- ZnAuSb [P6$_3$mc, #186], biaxial ε$_∥$ = -3%, (0001) plane: PBEsol a-axis lattice constant 4.183 angstrom, c lattice constant 8.248 angstrom, ρ$_{calc}$ 10.21 g/cm³, nearest-neighbor distance averaged over all atoms 2.676 angstrom, smallest first-neighbour distance of zinc 2.630 angstrom, maximum distance from Zn to its first-shell neighbors 2.630 angstrom
- CsFeI3 [P63/mmc], spins alternating (0001) planes: HSE06 magnetic moment 0.00 Bohr magnetons per atom
- CuSi [P6$_3$/mmc, #194]: HSE06 avg. Fermi velocity v$_F$ 8.694 10⁵ m/s
- H$_6$InGaN$_2$F$_6$ [Cm, #8], biaxial ε$_∥$ = -1%, (001) plane: PBEsol strain energy 0.645 meV per atom, mean biaxial stress (tension positive) -0.608 GPa
- Rh$_2$Al$_3$ [P$\bar{3}$m1, #164]: PBEsol DOS near E$_F$ (about ±0.2 eV) 0.574 states/eV per atom, ΔE relative to I4/mmm 57.11 meV per atom
- Sr$_2$In$_6$Si [P$\bar{3}$m1, #164]: MACE-MPA-0 (machine-learned potential) enthalpy of formation -0.24 eV/atom
- Mg$_2$MoO$_5$ [Cmcm, #63], at 5 GPa: PBEsol electron effective mass m* 1.29 mₑ
- BaAg2TiSSe3 [Cm]: PBEsol hole effective mass (harmonic mean over directions) 0.328 mₑ
- Hf$_3$CoNi$_2$Si$_3$ [P3m1, #156]: r2SCAN DOS near E$_F$ (about ±0.2 eV) 0.522 states/eV per atom
- Al$_2$NbB$_4$ [Immm, #71]: LDA cell volume per atom 9.3 Å³ per atom
- AgGaTe$_2$ [Amm2, #38], in the AgAlTe$_2$ lattice: PBEsol calculated electronic band gap 0.00 eV [expt.: unstrained AgGaTe2 (I-42d): band gap = 1.36 eV]
- Li$_2$SnF$_6$ [P321, #150], biaxial ε$_∥$ = +1%, (10$\bar{1}$0) plane: r2SCAN electron effective mass m* 0.77 mₑ
- Ba$_2$RuZnO$_6$ [Fm$\bar{3}$m, #225]: r2SCAN (remark: not the ground state) DOS near E$_F$ (about ±0.2 eV) 0.503 states/eV per atom, spin polarisation of the electronic states near the Fermi level 100 %, Voigt–Reuss–Hill shear modulus 61.51 GPa, aggregate Young's modulus Y (VRH) 161.1 GPa, largest atomic spin magnetic moment 1.189 Bohr magnetons, Poisson's ratio from the Hill-averaged bulk and shear moduli 0.309
- V2Ni3 [Cmcm]: HSE03 (remark: doubtful) cell volume per atom 11.7 Å³ per atom
- KTl2TaSe4 [I-42m]: GAM lowest zone-center optical phonon frequency (negative if imaginary) 21.09 1/cm
- BaAl$_2$TiO$_6$ [R$\bar{3}$, #148]: MACE-MPA-0+D3(BJ) (machine-learned potential) Voigt–Reuss–Hill shear modulus 45.42 GPa, aggregate Young's modulus Y (VRH) 119.8 GPa, C$_{11}$ 253.8 GPa, C$_{12}$ 79.69 GPa, C$_{13}$ 43.76 GPa, C$_{33}$ 177.4 GPa